First-principles data

Task: estimate the DFT-LDA result for Sc₂Ge₂Te₅ in P3̄m1, trigonal (remark: doubtful: it includes the strain energy of another functional's geometry).
Answer: E_form -0.67 eV/atom

Q: What does r2SCAN meta-GGA give for PbSn₃S₄ in R3̄m, rhombohedral (under 1.5 GPa pressure) (remark: doubtful: the gap is so narrow that the bands may be crossed or inverted)?
A: The calculated direct gap E_g,dir is 0.022 eV.

Task: estimate the GGA-PBE result for MgCdZn2O4 in Amm2.
Answer: E_form -1.59 eV/atom

Q: What does r2SCAN meta-GGA give for GaBN2 in R3m (at 20 GPa)?
A: The harmonic mean of the directional hole effective masses is 0.609 m_0.

Task: estimate the PBE+D3(BJ) result for NbSSe in P3̄m1, trigonal (P3̄m1 atomic arrangement with 15% mixed pairs).
Answer: mean atomic volume 19.8 Å³ per atom

Q: What does GGA-PBEsol give for GaY2N3 in P3m1 (remark: without LO-TO splitting)?
A: The maximum zone-center phonon frequency (no LO-TO splitting) is 659 cm⁻¹.

Q: What does PET-OMat-S (machine-learned potential) give for YScGaN₃ in Imm2, orthorhombic?
A: The mean atomic volume is 12.2 Å³ per atom.

Q: What does rev-vdW-DF2 give for CuInBi in I4mm, tetragonal (with the lattice vectors of CuInSn)?
A: The mean distance to the closest neighbouring atom is 2.847 Å and the Bi-site bond length averaged over the 13 nearest neighbours is 3.231 Å.

Q: What does PBE+D3(BJ)-ATM give for Cu₃NbSe₃S in R3m, rhombohedral (biaxial ε_∥ = +2%, (112̄0) plane)?
A: The electron effective mass m* is 1.11 m_0.

Q: What does LAK give for strontium zirconium oxide in Imma, orthorhombic?
A: The calculated direct gap E_g,dir is 4.464 eV.

Q: What does HSE06 hybrid DFT give for a nanosheet of WSeTe (in-plane ε_xx = ε_yy = +1.5%)?
A: The calculated E_g is 1.59 eV.

Task: estimate the MACE-MPA-0 (machine-learned potential) result for HfNbGe₂O₈ in I4̄, tetragonal.
Answer: Voigt–Reuss–Hill shear modulus 88.81 GPa, Hill-averaged Young's modulus 232.5 GPa, second-order elastic constant C11 379.4 GPa, second-order elastic constant C12 148.7 GPa, second-order elastic constant C13 127.1 GPa and second-order elastic constant C33 284.8 GPa

Task: estimate the vdW-DF2 result for SnReS₃Te in P3m1, trigonal.
Answer: DOS near E_F (about ±0.2 eV) 0.531 states/eV per atom

Task: estimate the EAM (force field) result for B33 CuZr (biaxial ε_∥ = +1.5%, (100) plane) (remark: doubtful: it relaxed to a cell whose proportions differ from the given one's by over 8%).
Answer: strain energy 4.456 meV atom⁻¹ and mean in-plane stress σ_∥ (positive = tensile) 2.661 GPa

Q: What does GGA-PBE give for a sheet of HfSe2 (+1% biaxial strain in its plane)?
A: The strain energy is 2.664 meV atom⁻¹ and the average in-plane stress (tensile positive) is 1.084 N/m.

Q: What does PET-MAD-S 1.6 (machine-learned potential) give for ordered W₀.₅Mo₀.₅N in P3m1, trigonal (+2.4% (0001) biaxial strain, out-of-plane dimension fixed)?
A: The strain energy is 18.22 meV atom⁻¹ and the mean in-plane stress σ_∥ (positive = tensile) is 10.02 GPa.

Task: estimate the MACE-MPA-0 (machine-learned potential) result for BaSrPb₂O₆ in P4/mmm, tetragonal (remark: without LO-TO splitting).
Answer: maximum zone-center phonon frequency (no LO-TO splitting) 615 cm⁻¹

Q: What does GGA-PBEsol give for Ba₂BiPbS₆ in C2/m, monoclinic (remark: without LO-TO splitting)?
A: The maximum zone-center phonon frequency (no LO-TO splitting) is 277 cm⁻¹.

Q: What does PET-OMAD-S+D3(BJ) (machine-learned potential) give for WMoS₃Se in P3m1, trigonal (+6.75% [11̄00]/[112̄0] shear strain)?
A: The strain energy is 21.54 meV atom⁻¹ and the shearing stress is 6.132 GPa.

Q: What does HSE06 hybrid DFT give for SrSc2TiO6 in P4/mmm?
A: The calculated E_g is 0.89 eV.

Task: estimate the GGA-PBE result for Ba2NbZrO6 in P4/mmm (+6.75% shear strain between [110] and [001]).
Answer: DOS near E_F (about ±0.2 eV) 0.233 states/eV per atom, strain energy 16.58 meV atom⁻¹ and shearing stress 5.388 GPa

Q: What does GGA-PBE give for ordered Sc₀.₅In₀.₅N in C2/m, monoclinic (uniaxial strain ∥ [001]: -0.8%) (remark: doubtful: the differences between the cells may be largely numerical noise or rounding)?
A: The harmonic mean of the directional hole effective masses is 0.546 m_0.

Task: estimate the HSE06 hybrid DFT result for In₅GaN₆ in P3m1, trigonal (uniaxial strain ∥ [0001]: -0.5%).
Answer: calculated E_g 0.76 eV

Task: estimate the SevenNet-0 (machine-learned potential) result for MgZn5O6 in R3 (remark: without LO-TO splitting).
Answer: maximum zone-center phonon frequency (no LO-TO splitting) 520 cm⁻¹

Measurements on InGaO3 (P63/mmc) find a volume of 11.42 Å³/atom (diffraction).
Q: What does GGA-PBE give for InGaO₃ in R32, rhombohedral?
A: The mean atomic volume is 11.6 Å³ per atom.

Task: estimate the r2SCAN meta-GGA result for RuIrO₄ in Cmmm, orthorhombic.
Answer: longest Ru bond length in the first coordination shell 1.988 Å

In the lab, InN (P63mc) shows a band gap of 0.7 eV (photoluminescence).
Q: What does PBE0 give for indium(III) nitride?
A: The calculated direct gap E_g,dir is 1.532 eV.

Experimentally, ZnO (4-coordinated) has a bulk modulus of 142.6 GPa.
Task: estimate the PET-MAD-S 1.6 (machine-learned potential) result for zinc(II) oxide in P4₂/mnm, tetragonal.
Answer: bulk modulus 138 GPa

Q: What does DFT-LDA give for ZrMoGeSi₃ in Amm2, orthorhombic (-2.25% uniaxial deformation along [100], cell otherwise fixed)?
A: The calculated E_g is 0.00 eV.

Task: estimate the HSEsol result for WMoO4 in P-6m2 (+1% biaxial strain in the (0001) plane).
Answer: calculated E_g 0.84 eV

Task: estimate the WC result for KLaTi₂O₆ in Amm2, orthorhombic (with the lattice vectors of KLaZr₂O₆).
Answer: calculated direct gap E_g,dir 2.831 eV

Task: estimate the PET-OMat-S (machine-learned potential) result for MgSnSeTe in P4/mmm, tetragonal (uniaxial strain ∥ [110]: +1.5%).
Answer: strain energy 1.870 meV atom⁻¹ and tension-positive uniaxial stress 1.431 GPa